Calculated properties

ZrAl3 (zirconium trialuminide) in R-3m, rhombohedral by r²SCAN → C33 221.7 GPa, C44 77.05 GPa, highest Gamma-point phonon wavenumber of the calculated cell 335.4 cm-1, Poisson's ratio (Hill) 0.216, longitudinal wave velocity of the polycrystalline aggregate 7.169 km/s, shear sound speed (polycrystalline) 4.313 km/s [experiment: ZrAl3 (I4/mmm): Poisson's ratio 0.19 (single crystal)]